First-principles data

Ti₅Nb₂N₇ (space group C2/m), (010) biaxial strain, ε = +1.5% by DFT (PBE) -> near-Fermi-level density of states (DOS, window half-width ≈ 0.4 eV) 0.456 states/eV per atom, strain energy per atom 7.617 meV/atom, average in-plane stress (σ_xx + σ_yy)/2 (tensile > 0) 7.999 GPa
NbTi₃C₂Si₂ (space group Pmm2), (010) biaxial strain, ε = +1% by DFT (PBE) -> near-Fermi-level density of states (DOS, window half-width ≈ 0.2 eV) 0.677 states/eV per atom
V₆CuNi (space group Pm-3) by optB88-vdW -> B_0 197 GPa
Sn₂Si₇C (space group P1), (001) biaxial strain, ε = -2.4% by GFN1-xTB (tight binding) -> strain energy per atom 10.57 meV/atom, average in-plane stress (σ_xx + σ_yy)/2 (tensile > 0) -3.323 GPa
ferroelectric LiNbO₃, uniaxially strained by -2% along [1-100] by MACE-MPA-0+D3(BJ) (machine-learned potential) -> strain energy per atom 2.134 meV/atom, uniaxial tensile stress (negative in compression) -3.259 GPa
CuCo2BiO4 (space group C2/m), at 5 GPa by r2SCAN meta-GGA (remark: doubtful) -> near-Fermi-level density of states (DOS, window half-width ≈ 0.2 eV) 0.248 states/eV per atom
W₃MoSi₈ (space group C2/m) by DFT (PBE) -> near-Fermi-level density of states (DOS, window half-width ≈ 0.4 eV) 0.134 states/eV per atom
geikielite (MgTiO₃) by GW (G₀W₀@PBEsol) -> calculated bandgap 5.90 eV; vs observed: band gap = 3.7 eV (geikielite)
CSi₂O₆ (space group C2) by SevenNet-l3i5 (machine-learned potential) -> E_form -2.12 eV per atom
ScPbSbBr₂ (space group P-6m2) by r²SCAN+rVV10 -> E_form -0.58 eV per atom
orthorhombic SrZrO₃ (space group Pnma), (001) biaxial strain, ε = +0.75% by DFT (PBEsol) -> lattice constant a 5.859 Å, unit-cell edge length b 8.224 Å, lattice parameter c 5.723 Å, calculated density 5.464 g/cc, mean NN distance 2.178 Å, min. O–1NN distance 2.094 Å; vs observed: SrZrO3 (Pnma): a = 5.817, b = 8.205, c = 5.796 Å (quoted experiment, on the paper's own axes); unstrained SrZrO3 (Pnma): density = 5.48 g/cm³
Si₃Ge₃N₈ (space group R3) by PET-OMat-S+D3(BJ) (machine-learned potential) -> arithmetic mean of the Voigt and Reuss shear moduli 121.4 GPa, Hill Young's modulus E_H 308.5 GPa, elastic constant C11 414.5 GPa, elastic constant C12 139.0 GPa, elastic constant C13 114.4 GPa, elastic constant C33 452.5 GPa
LuYSc₂O₆ (space group P4/mmm), lattice parameters set to LuYAl₂O₆ values by r2SCAN meta-GGA -> harmonic average of the effective mass of holes over crystal directions 0.629 mₑ
TaNbCo₄ (space group P-3m1), (0001) biaxial strain, ε = +1% by DFT (PBE) -> cell volume per atom 12.8 Å³/atom
As₄S₃Te₃ (space group C2/m) by PBE+D3(BJ) -> E_form -0.07 eV per atom
ZnSnO₂ (space group P4/nmm) by DFT-LDA -> calculated direct gap E_g,dir 1.456 eV
ZrTi₂SnS₈, isolated sheet, in-plane ε_xx = ε_yy = +2% by DFT (PBEsol) -> strain energy per atom 7.264 meV/atom, mean normal membrane stress (tension positive) 1.665 N/m
ScNbMnCo (space group P4mm) by DFT (PBEsol) -> calculated density 7.319 g/cc, mean NN distance 2.604 Å, lattice constant a 3.052 Å, lattice parameter c 6.131 Å, Nb-site bond length averaged over the 8 nearest neighbours 2.583 Å
PdAu (space group R-3m) by PET-OMat-S (machine-learned potential) -> E_form -0.08 eV per atom
EuZnAlP₂ (space group Cm) by DFT (PBEsol) -> net magnetic moment μ 1.39 μ_B/atom
Na₃AgMnO₃ (space group Cc) by r2SCAN meta-GGA -> largest single-site spin moment (m_max) 4.260 μ_B
Sn3SeTe2 (space group P-3m1), at 8 GPa by DFT (PBEsol) -> lattice constant a 4.210 Å, lattice parameter c 10.16 Å, calculated density 7.348 g/cc, mean NN distance 2.940 Å, min. Te–1NN distance 3.008 Å, maximum first-shell bond length around tellurium 3.014 Å
CdHgS₂ (space group P-4m2), under +6.75% shear between [110] and [001] by CHGNet 0.3.0+D3(BJ) (machine-learned potential) -> strain energy per atom 4.260 meV/atom, shear stress component 0.697 GPa
TiHf₂S₄Se₂, isolated sheet by DFT (PBE) -> calculated bandgap 0.38 eV
Li₂TaNbO₆ (space group C2/c) by HSE06 hybrid DFT -> calculated bandgap 5.31 eV
HfZrI4Cl4 (space group P2) by DFT-LDA -> arithmetic mean of the Voigt and Reuss shear moduli 9.57 GPa, Hill Young's modulus E_H 25.06 GPa
Ga2Al2NP3 (space group Pm), +3% shear strain between [010] and [001] by DFT (PBE) -> strain energy per atom 2.380 meV/atom, shear stress component 1.418 GPa
In₃GaTe₄ (space group I422), (110) biaxial strain, ε = -1.5% by PET-MAD-S 1.6 (machine-learned potential) -> strain energy per atom 2.186 meV/atom, average in-plane stress (σ_xx + σ_yy)/2 (tensile > 0) -0.767 GPa
Si₇Ge (space group P-43m) by r2SCAN meta-GGA -> B_0 95 GPa
Y₂ScAlN₄ (space group R3m), ordered R3m structure with 10% unlike-atom pairs by DFT (PBEsol) -> ΔE relative to the R3m ordered structure (20% unlike pairs) 10.87 meV/atom
K2NaGaAs2 (space group Ibam), -1% biaxial strain in the (001) plane by DFT (PBEsol) (remark: doubtful) -> harmonic average of the effective mass of holes over crystal directions 0.360 mₑ
CuAu-I ordered GaInAs₂, (001) biaxial strain, ε = -1% by r²SCAN0 -> calculated bandgap 1.63 eV; vs observed: unstrained Ga0.5In0.5As (alloy, F-43m): band gap = 0.75 eV